Simulation summary

trigonal LaPrN2 in P3m1, compare: mixture / PBE (remark: 4f levels left out) / volume in PBE: 21.64 Å³ per atom / formation energy in PBE: -1.240 eV per atom
tetragonal BaAg2(CN)4 in I4/mmm, compare: mixture / PBE / volume in PBE: 21.23 Å³ per atom / formation energy in PBE: 0.020 eV per atom
monoclinic Rb3Sc2CrO6 in C2/m, compare: mixture / PBE / volume in PBE: 14.41 Å³ per atom / formation energy in PBE: -2.290 eV per atom / largest moment on an atom in PBE: 2.46 μB
monoclinic LaWO3N in Cc, compare: mixture / PBE / volume in PBE: 14.63 Å³ per atom / formation energy in PBE: -2.317 eV per atom
monoclinic CsInTe3 in P21/c, compare: mixture / PBE / volume in PBE: 46.84 Å³ per atom / formation energy in PBE: -0.581 eV per atom
cubic NaNbO3 (sodium niobium oxide) in Pm-3m, compare: structure / PBE / volume in PBE: 12.57 Å³ per atom / formation energy in PBE: -2.479 eV per atom; vs expt.: volume = 12.24 Å³/atom (diffraction); NaNbO3 (orthorhombic, Pbcm): formation enthalpy = -1287 kJ/mol (298 K)
tetragonal NbNTe in P4/nmm, compare: mixture / PBE / volume in PBE: 20.43 Å³ per atom / formation energy in PBE: -0.560 eV per atom / largest moment on an atom in PBE: 0.00 μB
rhombohedral RbBiTi2O6 in R3m, compare: mixture / PBE / volume in PBE: 13.38 Å³ per atom / formation energy in PBE: -2.348 eV per atom
orthorhombic RbBF4 (rubidium tetrafluoroborate) in Pnma, compare: elements / PBE / volume in PBE: 16.62 Å³ per atom / formation energy in PBE: -3.027 eV per atom; vs expt.: volume = 15.61 Å³/atom (diffraction), formation enthalpy = -1880 kJ/mol
tetragonal HoSeF in P4/nmm, compare: structure / PBE (remark: 4f levels left out) / volume in PBE: 17.66 Å³ per atom / formation energy in PBE: -2.843 eV per atom
orthorhombic CrBO3 (chromium(III) borate) in Pnma, compare: structure / PBE / volume in PBE: 9.12 Å³ per atom / formation energy in PBE: -2.118 eV per atom / largest moment on an atom in PBE: 2.36 μB; vs expt.: CrBO3 (R-3c): volume = 8.59 Å³/atom (diffraction)
rhombohedral Pb2HfTiO6 in R3m, compare: mixture / PBE / volume in PBE: 13.67 Å³ per atom / formation energy in PBE: -2.386 eV per atom
α-quartz germanium oxide, compare: structure / PBE / volume in PBE: 14.39 Å³ per atom / formation energy in PBE: -1.585 eV per atom; vs expt.: volume = 13.53 Å³/atom (diffraction), formation enthalpy = -131.7 kcal/mol (quartz type)
hexagonal Na6MgS4 in P63mc, compare: mixture / PBE / volume in PBE: 22.69 Å³ per atom / formation energy in PBE: -1.159 eV per atom
rhombohedral LiOCN (lithium cyanate) in R3m, compare: mixture / PBE / volume in PBE: 11.39 Å³ per atom / formation energy in PBE: -0.980 eV per atom
rhombohedral MgNiF6 in R-3, compare: mixture / PBE / volume in PBE: 11.88 Å³ per atom / formation energy in PBE: -2.202 eV per atom
monoclinic Na3AsF6 in C2/m, compare: mixture / PBE / volume in PBE: 15.67 Å³ per atom / formation energy in PBE: -2.473 eV per atom
orthorhombic PdSnF8 in Imm2, compare: mixture / PBE / volume in PBE: 14.14 Å³ per atom / formation energy in PBE: -1.734 eV per atom
rhombohedral NaAlS2 in R-3m, compare: structure / PBE / volume in PBE: 18.29 Å³ per atom / formation energy in PBE: -1.184 eV per atom
Ba2InO2N in Cmc21, compare: mixture / PBE / volume in PBE: 19.20 Å³ per atom / formation energy in PBE: -1.542 eV per atom
tetragonal CsRb2HfF7 in P4/mbm, compare: mixture / PBE / volume in PBE: 21.03 Å³ per atom / formation energy in PBE: -3.279 eV per atom
tetragonal ZrCuSiP in P4/nmm, compare: mixture / PBE / volume in PBE: 15.33 Å³ per atom / formation energy in PBE: -0.743 eV per atom
trigonal La2SeS2 in P-3m1, compare: structure / PBE / volume in PBE: 28.22 Å³ per atom / formation energy in PBE: -2.150 eV per atom
monoclinic Be4ReN5 in Cc, compare: mixture / PBE / volume in PBE: 8.71 Å³ per atom / formation energy in PBE: -0.635 eV per atom